crystal & symmetry & case & functional & remark & result & experimental value \\
\hline
MgCd3Se4 & Amm2 & - & revPBE & - & theoretical E$_{g}$ (direct) 0.941 eV & - \\
FePd & P6$_{3}$/mmc & - & MACE-MPA-0 (machine-learned potential) & - & V/N 14.1 Å3/atom & - \\
HfZr$_{2}$TiO$_{8}$ & I-4 & - & GW (G₀W₀@PBEsol) & - & theoretical E$_{g}$ (direct) 5.404 eV & - \\
SrTiO$_{3}$ & Amm2 & -3% uniaxial strain along [001] & B3LYP & - & theoretical E$_{g}$ (direct) 3.918 eV & unstrained SrTiO3 (Pm-3m): smallest direct gap 3.85 eV (spectroscopic ellipsometry at room temperature) \\
MgCd & Fd-3m & on the lattice of LiCd & PBE+SOC & - & DOS within ~0.2 eV of E$_{F}$ 0.336 states/eV per atom; mean Fermi velocity ⟨v$_{F}$⟩ 10.71 10⁵ m/s & - \\
In$_{2}$LiGe & F-43m & - & PBEsol & doubtful & DOS within ~0.2 eV of E$_{F}$ 0.531 states/eV per atom; mean Fermi velocity ⟨v$_{F}$⟩ 7.624 10⁵ m/s & - \\
ScGaO$_{3}$ & Cm & - & HSEsol & - & theoretical E$_{g}$ (direct) 4.467 eV & - \\
WMoPt$_{3}$Al$_{7}$ & P312 & -3% biaxial strain in the (11-20) plane & r2SCAN & - & theoretical energy band gap 0.00 eV & - \\
Zn3SeTe2 & P3m1 & - & PBE & - & average electron effective mass 0.08 mₑ & - \\
β-NaFeO2-type ZnGeN$_{2}$ & - & - & PBE & - & total-energy difference E − E_Ima2 -427.4 meV/atom & - \\
In$_{2}$AlAs$_{2}$Sb & Imm2 & +1.2% biaxial strain in the (010) plane & HSE06 & - & theoretical energy band gap 0.77 eV & - \\
Ni$_{2}$CuSn & Amm2 & - & PBE & - & unit-cell edge length a 4.294 Å; b lattice parameter 5.359 Å; lattice constant c 9.350 Å; ρ 9.249 g/cm³; average nearest-neighbor distance 2.577 Å; minimum first-shell distance around Sn 2.637 Å & - \\
Bi$_{2}$Te$_{3}$ & - & two-dimensional (2D) nanosheet & WC & - & EA 4.48 eV & - \\
FeVO$_{4}$ & Immm & - & PBE & - & total magnetic moment per atom 0.01 μ_B/atom & - \\
Ba$_{2}$TiTaO$_{6}$ & P4/mmm & on the lattice of Pb2TiTaO6 & PBE & - & DOS within ~0.2 eV of E$_{F}$ 0.215 states/eV per atom & - \\
oP10-FeB$_{4}$ & - & - & SCAN & - & V/N 7.1 Å3/atom & volume 7.28 Å³/atom (diffraction) \\
CuPt-ordered InGaAs2 & R3m & +1.5% biaxial strain in the (0001) plane & PBEsol & - & unit-cell edge length a 4.218 Å; lattice constant c 20.26 Å; ρ 5.338 g/cm³; average nearest-neighbor distance 2.512 Å; minimum first-shell distance around As 2.450 Å; longest As–neighbour distance in the first coordination sphere 2.638 Å & - \\
Mn$_{4}$AsP$_{3}$ & P-6m2 & - & vdW-DF-cx & doubtful: it includes the strain energy of another functional's geometry & ΔE$_{f}$ -0.42 eV per atom & - \\
IrRh$_{2}$Al & P4/mmm & - & PET-OMat-S (machine-learned potential) & - & V/N 14.0 Å3/atom & - \\
AlB$_{3}$As$_{4}$ & P-43m & -4.5% biaxial strain in the (001) plane & MACE-MPA-0 (machine-learned potential) & - & E$_{strain}$ 29.23 meV/atom; average in-plane normal stress (+ tensile, − compressive) -6.757 GPa & - \\
Bi$_{2}$Br$_{3}$I$_{3}$ & - & two-dimensional (2D) nanosheet, +2.4% uniaxial strain in its plane, at right angles to a shortest lattice vector & PW91 & doubtful & EA 4.19 eV & - \\
NaMgHI$_{2}$ & P2/m & - & PBEsol & - & V/N 25.6 Å3/atom & - \\
Ti2CuAl & P4/mmm & +3.6% shear strain between [001] and [110] & SevenNet-0 (machine-learned potential) & - & E$_{strain}$ 2.982 meV/atom; shear stress component 1.761 GPa & - \\
SnGeS$_{2}$ & R-3m & - & PET-MAD-S 1.6 (machine-learned potential) & - & lowest zone-centre optic mode frequency (negative when imaginary) -107.4 cm^-1 & - \\
Fe2CoIn & P4/mmm & - & PET-OMat-S (machine-learned potential) & - & lowest zone-centre optic mode frequency (negative when imaginary) 76.31 cm^-1 & - \\
Sr2ZrRuO6 & P4/mmm & - & MACE-MPA-0 (machine-learned potential) & not the ground state; without LO-TO splitting & highest Γ-point phonon frequency 713 cm^-1 & - \\
Pd$_{2}$InSb & Pmma & +1% biaxial strain in the (010) plane & PBE & - & DOS within ~0.2 eV of E$_{F}$ 0.481 states/eV per atom; E$_{strain}$ 1.526 meV/atom; average in-plane normal stress (+ tensile, − compressive) 1.028 GPa & - \\
high-temperature tetragonal La$_{2}$CuO$_{4}$ & - & - & LDA & - & DOS within ~0.2 eV of E$_{F}$ 0.169 states/eV per atom & - \\
SrAg$_{2}$BiP & I4mm & - & PBEsol & - & V/N 23.3 Å3/atom & - \\
HfPtS$_{4}$ & P2/m & - & PBEsol & doubtful: it includes the strain energy of another functional's geometry & ΔE$_{f}$ -0.92 eV per atom & - \\
cubic CaRuO3 & Pm-3m & - & PBEsol & - & density of states at the Fermi level 0.528 states/eV per atom; DOS spin polarization near E$_{F}$ 6.76 %; largest local magnetic moment (spin contribution) 0.810 Bohr magnetons & - \\
In$_{2}$NAs & Pmn2$_{1}$ & on the lattice of In2NSb & r2SCAN & - & DOS within ~0.2 eV of E$_{F}$ 0.268 states/eV per atom & - \\